Computed values

[PBEsol] GeSi3 [P3m1], +1.6% biaxial strain in the (0001) plane (remark: doubtful: the gap is so narrow that the bands may be inverted): hole conductivity effective mass (directional harmonic mean) = 0.184 m_e
[EAM (force field)] aluminum: volume = 17 Å³ per atom; vs measured: volume = 16.60 Å³/atom (diffraction)
[PBEsol] cadmium metaarsenate [P-31m], +1.5% uniaxial strain along [0001]: wavenumber of the lowest-lying optical phonon at the Brillouin zone centre (negative if imaginary) = 126.1 1/cm, directionally averaged lattice thermal conductivity κL at 300 K = 9.493 W/m·K, lattice thermal conductivity perpendicular to the c axis at 300 K = 11.83 W/m·K, c-axis κ_lat at 300 K = 4.814 W/m·K, κl,avg (300 K, no isotope scattering) = 9.617 W/m·K
[PBEsol] InAl2N3 [P3m1]: bulk elastic modulus = 173 GPa